At the r2SCAN+rVV10 level, IK₃Na₂Se₄ in R3̄m, No. 166 shows a cell volume per atom of 32.3 Å³ per atom.
At the r2SCAN+rVV10 level, CsAuF3 in I4/mmm shows a cell volume per atom of 19.7 Å³ per atom.
At the r2SCAN+U+rVV10 level, Tl2CoI4 in P21/m shows a cell volume per atom of 38.6 Å³ per atom.
According to r2SCAN+U+rVV10, Br₄MoRb in P4/mmm, No. 123 has a cell volume per atom of 37.9 Å³ per atom.
At the r2SCAN level, PdPb7Bi2 in I-4 shows a cell volume per atom of 30.9 Å³ per atom.
According to HSEsol, CsAlTeS in Cc has a cell volume per atom of 35.8 Å³ per atom.
According to r2SCAN+rVV10, AgI₂ in R3̄m, No. 166 has a cell volume per atom of 39.7 Å³ per atom.
At the r2SCAN level, CoFeGeRu in P2₁/m, No. 11 shows a cell volume per atom of 12.6 Å³ per atom.
At the r2SCAN+rVV10 level, Ba2InSbO6 in Fm-3m shows a cell volume per atom of 14.1 Å³ per atom.
At the PBE level, Pr₃Zn₁₁ in Immm, No. 71 shows a cell volume per atom of 19.3 Å³ per atom.
According to r2SCAN+U, CoFeF6 in P21/c has a cell volume per atom of 12.7 Å³ per atom.
At the r2SCAN level, CsRb4AuSn4 in I-4 shows a cell volume per atom of 45.0 Å³ per atom.
According to PBE, UO2Cl2 in Pnma has a cell volume per atom of 22.7 Å³ per atom. Experimentally, it has a volume of 20.99 Å³/atom (diffraction).
According to r2SCAN+rVV10, BeCO₃ (beryllium carbonate) in R3c, No. 161 has a cell volume per atom of 9.7 Å³ per atom.
According to r2SCAN, TlCuO2 in R-3m has a cell volume per atom of 15.3 Å³ per atom.
According to r2SCAN, K₃SbS₃ (potassium thioantimonite) in R3c, No. 161 has a cell volume per atom of 30.2 Å³ per atom.